Computed values

Experiment gives unstrained La3Ni4Ga2 (C2/m) a volume of 19.89 Å³/atom (diffraction). PBEsol predicts that La3Ni4Ga2 (C2/m) ((100)-plane biaxial strain: +0.8%) has an average volume per atom of 19.0 A^3/atom.
EAM (force field) gives Pt3Cu2 (R-3m) (remark: without LO-TO splitting) a highest optical phonon frequency at Γ of 248 1/cm.
PBEsol gives La4GePTe2 (Imma) (Imma ordering, 46% unlike pairs) an average volume per atom of 30.4 A^3/atom.
HSE06 predicts that SrPr2Sc2O7 (I4/mmm) has a magnetic moment of 0.33 μB/atom.